With PW91, we obtain for rock-salt scandium nitride a density of states within about 0.2 eV of the Fermi energy of 0.021 states/eV per atom.
With DFT (LDA), we obtain for a 2D slab of antimony selenide an E<sub>vac</sub> − E<sub>VBM</sub> of 5.19 eV.
Calculations on HfZrTiN<sub>3</sub> (No. 156) with SevenNet-0 (machine-learned potential) yield an E<sub>f</sub> of -1.75 eV atom⁻¹.
Calculations on a sheet of HfSn2S5Se (Cm) (2 layers) with PBE+D3(BJ) (remark: doubtful) yield an electron affinity of 5.46 eV.
Calculations on a (11-20)-oriented film of dicalcium nitride (thickness ≈ 9 Å) with rVV10 yield a density of states within about 0.2 eV of the Fermi energy of 0.364 states/eV per atom.
Calculations on ordered Hf<sub>0.5</sub>Ti<sub>0.5</sub>O<sub>2</sub> (No. 12) with DFT (r2SCAN) yield an atomic volume of 13.1 A^3/atom.
Calculations on Pt<sub>6</sub>NiIrSi<sub>8</sub> (No. 8) with PET-OMat-S (machine-learned potential) yield an isotropic aggregate V<sub>S</sub> of 2.474 km/s and an elastic Debye temperature θ<sub>D</sub> of 336.1 K.
With PET-OMat-S (machine-learned potential), we obtain for rock-salt lutetium monoselenide (110) (No. 225) (7.8 Å thick) a specific surface energy of 0.60 J/m².
Calculations on Mg<sub>6</sub>S<sub>2</sub>Se<sub>3</sub>Te (No. 6) with DFT (LDA) yield a theoretical E<sub>gap</sub> of 1.50 eV.
With PET-OMat-S (machine-learned potential), we obtain for nickel monoaluminide (10-10) (No. 166) (7.0 Å thick) a specific surface energy of 1.35 J/m².
Calculations on VMoN<sub>2</sub> (No. 164) with DFT-PBEsol yield an a-axis length of 2.780 Å and a unit-cell edge length c of 5.442 Å.
In the lab, undoped BaZr0.5Ti0.5O3 (alloy, Pm-3m) shows a band gap of 3.3 eV (diffuse reflectance). Calculations on an indium dopant on a titanium site (In<sub>Ti</sub>) in ordered BaZr<sub>0.5</sub>Ti<sub>0.5</sub>O<sub>3</sub> (No. 25) (substitution level 1/4) with DFT-PBE (remark: doubtful: the moment doesn't fit the electron count, so bands are partly filled on this k-mesh) yield a theoretical largest eigenvalue gap in the neighborhood of the Fermi level of 2.741 eV and a theoretical occupied-unoccupied gap of 0.000 eV.